1. ScGa3O6 [P-3m1, trigonal]: LDA computed lowest direct bandgap 2.021 eV
2. In2O3 [C2/m]: LDA computed Eg 0.63 eV [measured: In2O3 (cubic, Ia-3): band gap = 2.6 eV (indirect, forbidden)]
3. MgZn3O4 [Amm2], -2.4% uniaxial strain along [010], other dimensions held: r²SCAN strain energy per atom 4.810 meV/atom, uniaxial stress σ (positive in tension) -5.375 GPa
4. VWS2Se2 [P-6m2, hexagonal], keeping the TaWS2Se2 lattice: GGA-PBE net magnetization 0.16 Bohr magnetons per atom
5. YGa2AlO6 [R3, rhombohedral]: MACE-MPA-0+D3(BJ) (machine-learned potential) formation energy from the elements -2.73 eV/atom
6. fluorite-type CoSi2 [Fm-3m, cubic]: optB88-vdW mean density of states in a window of roughly ±0.2 eV centred on EF 0.353 states/eV per atom, average electron speed at the Fermi level 7.371 10⁵ m/s, polycrystalline shear modulus in the Voigt-Reuss-Hill approximation 61.26 GPa, modulus of elasticity (Hill average) 164.1 GPa, C11 225.3 GPa, C12 142.6 GPa [measured: Young's modulus = 160 GPa, C11 = 225 GPa (single crystal, 298 K, ultrasonic), C12 = 138 GPa (single crystal, 298 K, ultrasonic)]
7. SrLaAlO4 [I4mm, tetragonal]: GGA-PBEsol static dielectric constant 20.8 [measured: SrLaAlO4 (tetragonal, K2NiF4 type, I4/mmm): static permittivity = 16.7 (one of two listed values)]
8. Ta2O5 [Pmmn, orthorhombic]: GGA-PBEsol hole effective mass (harmonic mean over directions) 2.141 m_e
9. KNaMnF4 [Amm2, orthorhombic]: GGA-PBEsol maximum atom-resolved spin moment 4.370 μ_B
10. MgZnO2 [P-4m2]: PBE+D3(BJ) computed Eg 1.99 eV [measured: MgZnO2 (alloy, P63mc): band gap = 4.5 eV (film)]
11. MnMoGe2 [P2_1, monoclinic]: WC net magnetization 0.61 Bohr magnetons per atom
12. GeBiInTe4, freestanding sheet: r²SCAN (remark: without LO-TO splitting) highest phonon wavenumber at q = 0 (without LO–TO splitting) 162 cm^-1